| crystal | space group | case | functional | remark | calculated direct band gap [eV] | experimental value |
|---|---|---|---|---|---|---|
| WO3 | Pm-3m | - | PBEsol+SOC | - | 1.370 | WO3 (P21/c): smallest direct gap 3.5 eV (direct optical gap, photoelectrochemical) |
| monoclinic Ag₂PbO₂ | C2/c, no. 15 | -2.4% equibiaxial strain in (010) | DD-PBE0 | - | 2.563 | - |
| trigonal Pb₄SSeTe₂ | P3m1, no. 156 | - | r2SCAN+SOC | - | 0.471 | - |
| monoclinic NaLi₃Sr₂Te₄ | Cm, no. 8 | - | r2SCAN | - | 3.054 | - |
| scrutinyite-type SnO₂ | - | - | HSE06 | - | 3.158 | SnO2 (Pbcn): band gap 3.74 eV (film, optical transmission) |
| triclinic ZnPbSn₂P₃Sb | P1, no. 1 | -1% equibiaxial strain in (100) | PBEsol | doubtful: the gap is so narrow that the bands may be crossed or inverted | 0.467 | - |
| rhombohedral Sc₂InGaN₄ | R3̄m, no. 166 | - | MS1 | - | 2.745 | - |
| trigonal Hg₂Cd₄SeTe₅ | P3m1, no. 156 | - | B3PW91 | - | 0.728 | - |
| monoclinic CsRbH₄P₂ | Pm, no. 6 | - | r2SCAN | - | 2.387 | - |
| rhombohedral Na₂ZnGeCl₆ | R3, no. 146 | - | HSE06 | - | 4.766 | - |
| montroydite (HgO) | - | +1% equibiaxial strain in (001) | GW (G0W0 from r2SCAN) | - | 3.070 | - |
| monoclinic Nb₂O₅ | C2/m, no. 12 | ε = +1.6% along [100], all other strain components zero | r2SCAN | - | 3.125 | unstrained Nb2O5 (orthorhombic T-phase, Pbam): band gap 3.42 eV (powder, UV-vis spectroscopy) |